| Compound | Space group | Functional | Formation enthalpy [eV per atom] | expt. |
|---|---|---|---|---|
| La2ZrS5 | Pnma, No. 62 | r2SCAN meta-GGA | -2.30 | - |
| higher manganese silicide Mn15Si26 | - | DFT (PBEsol) | -0.52 | - |
| Tl2CdSnSe4 | I-42m, No. 121 | r²SCAN+D3 | -0.57 | - |
| half-Heusler LiCdP | F-43m, No. 216 | rev-vdW-DF2 | -0.48 | - |
| B2 nickel monoaluminide | Pm-3m, No. 221 | LAK | -0.60 | formation enthalpy -133 kJ/mol (give or take 0.018, at room temperature, by solution calorimetry) |
| 3R-copper gallium oxide | - | vdW-DF2 | -1.48 | - |
| CsYTe3O8 | R-3, No. 148 | HSE06+D3 | -1.76 | - |
| Rb5Li6B11O22 | C2, No. 5 | r2SCAN meta-GGA | -2.50 | - |
| GdCd4O(BO3)3 | Cm, No. 8 | r2SCAN meta-GGA | -2.23 | - |
| Lu5In3 | P6_3/mcm, No. 193 | r²SCAN+D3 | -0.45 | - |
| W5B21 | P6_3/m, No. 176 | r2SCAN meta-GGA | -0.23 | - |
| α-phosphorus sesquisulfide | Pnma, No. 62 | optB88-vdW | -0.14 | formation enthalpy -224.2 kJ/mol, or -0.332 eV/atom (298 K) |